Li2TiSiO5 (lithium titanium silicate) (space group P4/nmm, no. 129), +0.75% biaxial strain in the (001) plane
functional: HSEsol
computed smallest direct gap: 5.469 eV

LaGeAlTiO6 (space group F-43m, no. 216)
functional: B3LYP
computed smallest direct gap: 4.430 eV

SnSSe (space group P2/m), +3% uniaxial strain along [001]
functional: PBE+D3
computed smallest direct gap: 0.870 eV

ZrO2 (zirconia) (space group C2/m, no. 12), on the lattice of TiO2
functional: PBE0
remark: doubtful: a control may not isolate what it is meant to, or may not be quite as described
computed smallest direct gap: 6.366 eV
lab value: unstrained ZrO2 (monoclinic, P21/c): smallest direct gap 5.3 eV (electron energy loss spectroscopy)

GeSe, sheet, -1% biaxial strain in its plane
functional: HSE06
computed smallest direct gap: 3.347 eV

3R-MoS2 (space group R3m), +3.6% uniaxial strain along [11-20], other dimensions held
functional: WC
computed smallest direct gap: 1.564 eV

KNa2AsO4 (space group I-42m, no. 121), on the lattice of KAg2AsO4
functional: HSE06
computed smallest direct gap: 5.700 eV

wurtzite gallium nitride
functional: PBE
computed smallest direct gap: 1.711 eV
lab value: band gap 3.44 eV (wurtzite, 300 K)

LiInO2 (space group P4/nmm), -0.75% biaxial strain in the (001) plane
functional: HSE06@PBE
computed smallest direct gap: 2.641 eV

ordered Sn0.5Ge0.5Te (space group Pmn21, no. 31), +1.6% biaxial strain in the (010) plane, other dimensions held
functional: optB88-vdW
computed smallest direct gap: 0.545 eV

Zn2SSe (space group Amm2)
functional: HSE03
computed smallest direct gap: 2.330 eV

ordered Sn0.5Ge0.5O (space group P4/nmm, no. 129)
functional: HSE06
computed smallest direct gap: 1.696 eV

SnHf3Se8 (space group P-4)
functional: HSE06@PBE
computed smallest direct gap: 2.447 eV

4H-silicon carbide (space group P63mc, no. 186), +1.5% biaxial strain in the (0001) plane
functional: GW (G₀W₀@PBE)
computed smallest direct gap: 4.266 eV
lab value: unstrained SiC (3C, F-43m): smallest direct gap 6.0 eV (298 K)

ε-indium monoselenide
functional: LDA
remark: doubtful: the gap is so narrow that the bands may be crossed or inverted
computed smallest direct gap: 0.112 eV
lab value: band gap 1.31 eV (4 K, near-band-edge photoluminescence peak)

MgCdZn2S4 (space group P3m1, no. 156), +2% biaxial strain in the (0001) plane, other dimensions held
functional: r2SCAN
computed smallest direct gap: 2.121 eV

Sc2AlGaN4 (space group P3m1, no. 156), -3.6% uniaxial strain along [1-100], other dimensions held
functional: PBEsol
computed smallest direct gap: 2.454 eV

MgGeZnO3 (space group P3m1, no. 156)
functional: r2SCAN
computed smallest direct gap: 1.239 eV

InGaAl8As10 (space group Cm, no. 8), +2% biaxial strain in the (100) plane, other dimensions held
functional: HSE06@PBE
computed smallest direct gap: 1.581 eV

ZrOSe (space group F-43m, no. 216), on the lattice of ZrOS
functional: WC
computed smallest direct gap: 1.493 eV

In2GaAlO6 (space group Cm, no. 8), -3% uniaxial strain along [010], other dimensions held
functional: HSE06@PBE
computed smallest direct gap: 3.280 eV

ordered Hg0.5Zn0.5Te (space group P3m1, no. 156), +1.5% uniaxial strain along [0001], other dimensions held
functional: PBE0
computed smallest direct gap: 1.369 eV

Ga3InO6 (space group Cm)
functional: PBEsol+D3
computed smallest direct gap: 1.631 eV
lab value: In0.5Ga1.5O3 (alloy, monoclinic beta-Ga2O3 type (dominant), C2/m): band gap 4.55 eV (film)

ordered Ge0.75Si0.25O2 (space group C2/m, no. 12)
functional: optB88-vdW
computed smallest direct gap: 1.793 eV